We ran MACE-MPA-0 (machine-learned potential) on SrCu4As2 (R-3m) and found that its volume is 17.3 Å³ per atom. In the lab, SrCu4As2 (R-3m) shows a volume of 17.08 Å³/atom (diffraction).
We ran revPBE+D3(BJ) on CuAu-type copper indium telluride (at p = 2 GPa) and found that its volume is 28.5 Å³ per atom. In the lab, CuInTe2 (I-42d) at ambient pressure shows a volume of 29.33 Å³/atom (diffraction).
We ran SevenNet-0 (machine-learned potential) on SrPbHf2O6 (I-42m) and found that its volume is 14.0 Å³ per atom.
We ran r2SCAN meta-GGA on B2NP (P3m1) and found that its volume is 8.8 Å³ per atom.
When ordered Ga0.875Al0.125P (P-4m2) ((001) in-plane biaxial strain of -2.4%) is calculated with DFT (PBEsol), the volume is 19.6 Å³ per atom.
We ran DFT (PBE) on K4BePAs (R3m) and found that its volume is 33.9 Å³ per atom.
We ran PBE+D3(BJ) on MoVS2Se2 (P3m1) and found that its volume is 18.1 Å³ per atom.
We ran DFT (PBEsol) on Li4ZrCO6 (C2) (at p = 16 GPa) and found that its volume is 8.9 Å³ per atom.
When TaNb2N3 (P-3m1) (at p = 10 GPa) is calculated with DFT (PBE), the volume is 10.5 Å³ per atom.
We ran DFT (PBEsol) on In2MgHfSe4 (P-3m1) and found that its volume is 26.4 Å³ per atom.
We ran r2SCAN meta-GGA on LaSbAl2O6 (I-42m) and found that its volume is 10.6 Å³ per atom.
We ran DFT (PBE) on HoMo2Fe10 (Immm) and found that its volume is 13.2 Å³ per atom.